picotpaulite (Fe2TlS3): calculated and measured properties

Volume
- calculated, r²SCAN: 22.74 Å³/atom
- calculated, PBEsol: 18.98 Å³/atom
- calculated, PBE: 22.28 Å³/atom
- lab: 22.03 Å³/atom (diffraction)